Simulation summary

At the r2SCAN level, a (110)-oriented surface of BiNb2O6F (Imma) (remark: perhaps lowered by a distortion) shows a surface energy of 0.57 J/m².

According to r2SCAN, the sodium bismuth zinc oxide Na3BiZn2O6 (C2/m) has a magnetic moment of 0.00 μB per atom.

According to r²SCAN+rVV10, a (101)-oriented surface of As2TeSe2 (C2/m) has a surface energy of 0.24 J/m².

At the the RPA on the bulk modulus (on r²SCAN's orbitals) level, the zirconium germanide Zr2Ge (I4/mcm) shows a bulk modulus by the RPA of 130 GPa.

According to r2SCAN, intermetallic NiRhAl2 (Fm-3m) has a density of 7.10 g/cm³, an energy above competing phases of 59 meV/atom, a cohesive energy of 5.18 eV/atom and a states at Fermi level of 0.60 per eV per atom.

At the r²SCAN+rVV10 level, TiAsTe (Immm) shows a volume of 20.0 Å³ per atom. When TiAsTe (Immm) is measured, the volume is 20.00 Å³/atom (153 K, diffraction).

At the r2SCAN level, MgNi3H6 (R-3m) shows a bulk modulus of 135 GPa.

According to r2SCAN, rhombohedral BTO has a density of 5.94 g/cm³, an energy above competing phases of -41 meV/atom and a cohesive energy of 6.46 eV/atom. When BaTiO3 (tetragonal, P4mm) is measured, the density is 6.08 g/cm³ (293 K).